monoclinic CaWO₄ (calcium tungsten oxide) [C2/c, monoclinic], point defect Nb_W, 1 in 4 / DFT-PBEsol / net spin magnetization integrated over the cell: 1 μB / largest local spin magnetic moment μ_spin: 0.128 μB
TiTaO4 [P2/c] / DFT-PBEsol / min. optical phonon freq. at Γ (imag. as negative): 60.74 cm⁻¹
monoclinic SnCaK₂O₄ [P2/m, monoclinic], neutral point defect Ca_K (site 2 of 2), 32-atom cell / r²SCAN+D3(BJ)-ATM / computed maximum gap around the Fermi energy: 2.565 eV / computed electronic gap between occupied and empty levels: 0.000 eV
cubic La₃Sb [Pm3̄m, cubic], neutral point defect Nᵢ, 32-atom cell, Sb-rich / MACE-MPA-0 (machine-learned potential) / E_f: -2.5 eV
orthorhombic PtMoHf₂Si₂ [Pmc2₁, orthorhombic] / DFT-PBEsol / density of electronic states g(E) within roughly 0.4 eV on either side of the Fermi level: 0.680 states/eV per atom
LiAlH4 [I41/a], (001) surface, 10.4 Å film / DFT-r2SCAN / computed band gap: 4.9 eV
HfS2 [R-3m], sheet, 3 layers / HSE06+D3 / computed band gap: 2.0 eV; vs expt.: bulk HfS2 (hexagonal): band gap 2.0 eV (indirect)
hexagonal ZnV₄C₂S [P6̄m2, hexagonal], (112̄0) surface plane, 7.5 Å film / DFT (LDA) / density of electronic states g(E) within roughly 0.2 eV on either side of the Fermi level: 0.884 states/eV per atom
cubic W₃Nb [Fm3̄m, cubic], (110) surface plane, 4.5 Å film / WC / computed band gap: 0.0 eV
Sr2Au2PAs [P-6m2], (11-20) surface, 8.8 Å film / DFT-HSE06 / computed band gap: 1.0 eV
tetragonal Cr₄W₃V [P4/mmm, tetragonal] / SevenNet-l3i5 (machine-learned potential) (remark: without LO-TO splitting) / highest optical phonon frequency at Γ: 298 cm⁻¹
L12 Rh₃Ta [Pm3̄m, cubic], point defect Na_Ta, 1 in 8 / SevenNet-0 (machine-learned potential) / substitutional energy: 2.5 eV
AuCu3-type Pb₃U [Pm3̄m, cubic] / TM (remark: not the ground state) / density of electronic states g(E) within roughly 0.4 eV on either side of the Fermi level: 1.991 states/eV per atom / spin polarization ratio near the Fermi energy: 65.48 % / largest local spin magnetic moment μ_spin: 2.436 μB; vs expt.: ordered moment 1.7 μB (polycrystal, for U, 4.2 K, powder neutron diffraction)
tetragonal Bi₂SnGa₂ [I4/mmm, tetragonal], point defect Sb_Bi, 1 in 10 / MS-PBEl (remark: doubtful: it includes the strain energy of another functional's geometry) / substitutional energy: 0.0 eV
BaAg4Sb2 [P42/mnm], (100) surface, 8.5 Å film / DFT-HSE06 / computed band gap: 0.0 eV
orthorhombic CoFe₂Mn₂ [Fmmm, orthorhombic], (010) surface plane, 5.9 Å film / PET-OMat-S (machine-learned potential) / surface formation energy: 2.4 J/m^2
monoclinic AgRuO₄ [C2/c, monoclinic] / DFT-r2SCAN / density of electronic states g(E) within roughly 0.4 eV on either side of the Fermi level: 0.508 states/eV per atom
orthorhombic Bi₂La₃Te [Immm, orthorhombic], (100) surface plane, 9.2 Å film / DFT-r2SCAN / workfunction: 3.1 eV
ZrGe₃, slab model of the (001) surface, about 10 Å thick, with Hf for the outermost Zr / DFT-HSE06 / computed band gap: 0.0 eV
rhombohedral HfCuNS [R3̄m, rhombohedral], (112̄0) surface plane, 5.4 Å film / r²SCAN+D3(BJ)-ATM / surface formation energy: 1.5 J/m^2
ScIrGa [Pnma], (100) surface, 9.5 Å film / DFT-HSE06 (remark: doubtful: it includes the strain energy of another functional's geometry) / surface formation energy: 1.6 J/m^2
rhombohedral Cu₆Pt [R3̄, rhombohedral] / DFT-HSE06 / computed band gap: 0.0 eV
orthorhombic CoLa₃ [Pnma, orthorhombic], (001) surface plane, 13.0 Å film / DFT-r2SCAN / mean nearest-neighbour distance: 2.589 Å / film thickness measured between the outermost atomic centers: 12.73 Å / shortest interatomic contact: 2.210 Å
tetragonal SnCs₂Br₄I₂ [I4/mmm, tetragonal] / DFT-r2SCAN / electron effective mass m*: 0.36 m_0
triclinic CrInBF₆ [P1, triclinic] / DFT-PBEsol / net spin moment: 0.4 μB/atom
Cd4SnS5 [I4/mmm], (100) surface, 7.7 Å film / DFT-HSE06 (remark: doubtful: it includes the strain energy of another functional's geometry) / surface formation energy: 0.4 J/m^2
tetragonal Ti₂HfN₃ [P4/nmm, tetragonal] / DFT (LDA) / density of electronic states g(E) within roughly 0.4 eV on either side of the Fermi level: 0.389 states/eV per atom
monoclinic In₅P₃Sb₂ [C2, monoclinic] / DFT-PBEsol / V/N: 29 Å³/atom
orthorhombic PdCa₃Ge₃ [Cmcm, orthorhombic], neutral point defect Cᵢ, 28-atom cell / MS-B86bl / density of electronic states g(E) within roughly 0.4 eV on either side of the Fermi level: 0.329 states/eV per atom
orthorhombic CdAg₂GeS₄ [Pmn2₁, orthorhombic], point defect Mo_Ag, 1 in 8 / BEEF-vdW / computed maximum gap around the Fermi energy: 0.254 eV / computed electronic gap between occupied and empty levels: 0.254 eV; vs expt.: undoped CdAg2GeS4 (orthorhombic): band gap 2.32 eV
rhombohedral Ni₂CoSr [R3̄m, rhombohedral], (112̄0) surface plane, 4.0 Å film / DFT-PBEsol / mean nearest-neighbour distance: 2.396 Å / film thickness measured between the outermost atomic centers: 1.972 Å / shortest interatomic contact: 2.234 Å
orthorhombic AgRhMg₃ [Cmcm, orthorhombic], neutral point defect V_Mg (next to 2 Ag, 9 Mg and 3 Rh), 30-atom cell / optB88-vdW / density of electronic states g(E) within roughly 0.4 eV on either side of the Fermi level: 0.410 states/eV per atom